When rock-salt LaAs (under uniaxial strain of -0.5% in the [111] direction) is calculated with DFT (PBEsol), the computed band gap is 0.00 eV.
We ran DFT (PBE) on wurtzite CuBr and found that its computed band gap is 0.44 eV. Experiment gives CuBr (zincblende, F-43m) a band gap of 3.0 eV (direct, approximate).
When trigonal PbCdSe2 (P3m1) is calculated with DFT (PBEsol), the computed band gap is 0.83 eV.
When ilmenite ZnSnO3 is calculated with r2SCANh, the computed band gap is 2.81 eV. As measured, ZnSnO3 (R-3) has an optical gap of 3.7 eV (at an unstated temperature, by optical absorption).